Computed values

formula; space group; system; functional; remark; result; expt.
B3Pt7; P6_3mc; -; DFT (r2SCAN); -; mean atomic volume 13 A^3/atom; -
GaN3Zr4 (10-10); P6_3/mmc; -; DFT (r2SCAN); -; surface energy γ 1.7 J m-2; -
Ba7Cu24O32Zn; Fmm2; -; DFT-PBEsol; -; formation energy per atom -1.1 eV atom⁻¹; -
CaNi4O8; R-3m; -; r²SCAN+U; the magnetic order is undecided; net magnetic moment μ 0.0 μB/atom; -
AlC3Ti4 (10-11); P6_3/mmc; -; DFT (r2SCAN); -; surface energy γ 2.3 J m-2; -
MoNi7O16; P-1; -; r²SCAN+U+rVV10; -; "maximum local moment m_max 0.99 μ_B; magnetisation μ0M 0.00 T; magnetic energy difference ΔE = E_other − EFM (lowest-energy other order) -2 meV per magnetic atom"; -
ordered MgTe0.25Se0.75 (01-18); R-3m; -; DFT (r2SCAN); -; surface energy γ 0.4 J m-2; -
CCTO (CCTO); -; neutral vacancy on the O sublattice (VO), O-rich conditions; DFT (r2SCAN); -; formation enthalpy 3.7 eV; -
HfZr3; P6/mmm; (0001) surface; DFT (r2SCAN); -; surface energy γ 2.1 J m-2; -
Cs2Mg3SnP4; Ibam; -; r²SCAN+rVV10; -; net magnetic moment μ 0.0 μB/atom; -
NaO6TaW; Imma; -; DFT (r2SCAN); -; high-frequency dielectric constant ε∞ (r2SCAN) 4.49; -
Sr6Rh5O15; R32; -; DFT (r2SCAN); -; "maximum local moment m_max 0.49 μ_B; magnetisation μ0M 0.00 T"; -
layered hexagonal MgMoN2 (0001); -; -; DFT (r2SCAN); may be polar; surface energy γ 3.8 J m-2; -
wurtz-kesterite Li2Se4SnZn; -; -; DFT (r2SCAN); -; high-frequency dielectric constant ε∞ (r2SCAN) 5.43; -
MgB2O4; C2/c; -; DFT (r2SCAN); -; "rigidity modulus 102 GPa; Young modulus 253 GPa"; -
Cs7I24Pd4Sr; Fmm2; -; HSEsol; -; "mass per unit volume 5.23 g/cm3; energy above the convex hull of competing phases 34 meV per atom"; -
Ag2CuS4Sb; Pmn2_1; -; hybrid DFT (HSE06); -; net magnetic moment μ 0.0 μB/atom; -
Y4Al2O9; P21/c; Co on Al's site; the study of a defect (r²SCAN, against HSE06's band edges); -; mid-gap defect formation energy in the most favourable chemical-potential limit 0.52 eV; -
BaFMgP; P4/nmm; -; PBE0; -; formation energy per atom -2.2 eV atom⁻¹; -
CoSn-type iron monostannide; -; -; DFT (r2SCAN); -; mean atomic volume 18 A^3/atom; volume 18.15 Å³/atom (diffraction)
C3Hf4 (0001); R-3m; -; the study of adsorption in HSE06 (starting from r²SCAN's structures); -; ΔE_ads(CO) at the HSE06 level -3.112 eV; -
zircon-type terbium vanadate; -; neutral vacancy on the Tb sublattice (v_Tb); DFT (r2SCAN); 4f moments left out; ΔM_tot per vacancy 1 μ_B; -
Ga2Ti (001); I4_1/amd; sites: 2; the study of adsorption in the RPA (on RPBE's orbitals and structures); -; RPA energy of CO bound to a single surface atom minus that at its lowest-energy other site -0.32 eV; -
CaGe3La2Rh4 (001); P-4m2; slab: large; RPBE; -; RPBE adsorption energy of S -2.027 eV; -
O6Si2Zr; C2/c; -; DD-RSH-CAM with spin-orbit coupling; -; computed DD-RSH-CAM minimum direct gap minus fundamental gap 0.11 eV; -
Pd7Se2; P21/c; -; DFT (r2SCAN); -; formation energy per atom -0.2 eV atom⁻¹; -
Sr4Ti3O10; I4/mmm; interstitial As; DFT (r2SCAN); with one O atom pushed out of its site; "binding energy for single-As insertion -4.72 eV; effective volume of one added arsenic atom 27.3 Å³"; -
HfLaO6Sb (10-11); P312; -; DFT (r2SCAN); -; surface energy γ 1.1 J m-2; -
CaRhBi; Pnma; -; DFT (r2SCAN); -; E_surf for the lowest-energy termination of the most easily formed face 0.61 J m-2; -
sulvanite-type Cu3TaS4; P-43m; (100) surface; DFT (r2SCAN); -; ionisation energy 4.8 eV; -
elemental mercury; P6/mmm; -; DFT (r2SCAN); -; "degree of elongation of the equilibrium particle shape 1; flatness of the Wulff polyhedron 1.04; average surface energy of the equilibrium crystal shape 0.22 J m-2; energy of formation of a 5 nm nanocrystal 0.042 eV atom⁻¹; sphericity of the Wulff shape 0.97; contribution of {0001} to the surface area of the equilibrium crystal shape (ECS) 3.5 %"; -
lithium zinc phosphide; F-43m; -; G0W0 with spin-orbit coupling; -; computed band gap 2.1 eV; band gap 2.04 eV (direct)